orthorhombic PtSi in Pnma by MACE-MPA-0 (machine-learned potential) (remark: without LO-TO splitting) => highest zone-center phonon frequency 372 cm-1
tetragonal Nb4GaSi in I422 by MACE-MPA-0 (machine-learned potential) (remark: without LO-TO splitting) => highest zone-center phonon frequency 309 cm-1
tetragonal Hf2RuZn in P4/mmm by hybrid DFT (HSE06) (remark: without LO-TO splitting) => highest zone-center phonon frequency 176 cm-1
cubic VNi5 in F-43m by DFT (r2SCAN) (remark: without LO-TO splitting) => highest zone-center phonon frequency 489 cm-1
tetragonal CaSc2Rh3 in P4/mmm by PET-OMat-S (machine-learned potential) (remark: without LO-TO splitting) => highest zone-center phonon frequency 282 cm-1
cubic Ti3Si in Pm-3n by hybrid DFT (HSE06) (remark: without LO-TO splitting) => highest zone-center phonon frequency 371 cm-1
monoclinic Cs5F4Br in C2/m by DFT (r2SCAN) (remark: without LO-TO splitting) => highest zone-center phonon frequency 200 cm-1
cubic Cs3TeO4H in P-43m by AM05 (remark: without LO-TO splitting) => highest zone-center phonon frequency 758 cm-1
tetragonal TaAg2Ga3 in P4mm by DFT (r2SCAN) (remark: without LO-TO splitting) => highest zone-center phonon frequency 202 cm-1
trigonal Co2SnGe2 in P-3m1 by PET-OMat-S (machine-learned potential) (remark: without LO-TO splitting) => highest zone-center phonon frequency 309 cm-1
orthorhombic SrGaSi in Pmmm by MACE-MPA-0 (machine-learned potential) (remark: without LO-TO splitting) => highest zone-center phonon frequency 376 cm-1
trigonal Cu2ZrP2 in P-3m1 by DFT-LDA (remark: without LO-TO splitting) => highest zone-center phonon frequency 363 cm-1
Ti3MoC2N2 in Cmmm by MACE-MPA-0 (machine-learned potential) (remark: without LO-TO splitting) => highest zone-center phonon frequency 697 cm-1
AlPSe4 in I-4 by MACE-MPA-0 (machine-learned potential) (remark: without LO-TO splitting) => highest zone-center phonon frequency 364 cm-1
monoclinic Mg6Hf2ZrIn3 in C2/m, 6 GPa by MACE-MPA-0 (machine-learned potential) (remark: without LO-TO splitting) => highest zone-center phonon frequency 274 cm-1
MgTaCu2 in Pmmm by DFT (r2SCAN) (remark: without LO-TO splitting) => highest zone-center phonon frequency 263 cm-1
GaB2NSb2 in P3m1 by DFT (r2SCAN) (remark: without LO-TO splitting) => highest zone-center phonon frequency 851 cm-1
Zr2VFe3 in R-3m by PET-OMat-S (machine-learned potential) (remark: without LO-TO splitting) => highest zone-center phonon frequency 318 cm-1
tetragonal LaPdMnGe2 in I-4m2, -1% (110) biaxial strain by SevenNet-0 (machine-learned potential) (remark: without LO-TO splitting) => highest zone-center phonon frequency 186 cm-1
rhombohedral YPdAu4 in R3m by MACE-MPA-0 (machine-learned potential) (remark: without LO-TO splitting) => highest zone-center phonon frequency 228 cm-1
trigonal Ti5MoN6 in P-3m1 by GFN1-xTB (tight binding) (remark: without LO-TO splitting) => highest zone-center phonon frequency 417 cm-1
CsLaS2 in R-3m by DFT (PBEsol) (remark: without LO-TO splitting) => highest zone-center phonon frequency 238 cm-1
monoclinic ordered Sn0.1Si0.3Ge0.6 in Cm, shear strain of +1.12% between the [010] and [100] directions by SevenNet-0 (machine-learned potential) (remark: without LO-TO splitting) => highest zone-center phonon frequency 337 cm-1
tetragonal CHN, 6 GPa by vdW-DF-C09 (remark: without LO-TO splitting) => highest zone-center phonon frequency 2717 cm-1
triclinic Zn2Hg2SeS3 in P1, keeping the Zn2Cd2SeS3 lattice by hybrid DFT (HSE06) (remark: without LO-TO splitting) => highest zone-center phonon frequency 327 cm-1
trigonal Sn2Ge4SeTe5 in P3m1 by PET-MAD-S 1.6 (machine-learned potential) (remark: without LO-TO splitting) => highest zone-center phonon frequency 182 cm-1
orthorhombic SbNS2Cl6 in Immm, 0.5 GPa by PET-OMat-S+D3(BJ) (machine-learned potential) (remark: without LO-TO splitting) => highest zone-center phonon frequency 1498 cm-1
Ga6AlAsSb6 in Imm2, -0.5% uniaxial strain along [100] by DFT (r2SCAN) (remark: without LO-TO splitting) => highest zone-center phonon frequency 327 cm-1
orthorhombic In3AlP3As in Amm2 by DFT (PBEsol) (remark: without LO-TO splitting) => highest zone-center phonon frequency 397 cm-1
orthorhombic In5NAs4 in Imm2 by DFT (PBEsol) (remark: without LO-TO splitting) => highest zone-center phonon frequency 487 cm-1
3R-molybdenum disulfide by vdW-DF-cx (remark: without LO-TO splitting) => highest zone-center phonon frequency 464 cm-1; vs lab value: MoS2 (P63/mmc): highest zone-centre phonon = 470 cm⁻¹ (300 K, infrared reflectivity)
tetragonal TaNbCu3Al3 in P4mm, +1.5% (001) biaxial strain by PET-OMAD-S (machine-learned potential) (remark: without LO-TO splitting) => highest zone-center phonon frequency 324 cm-1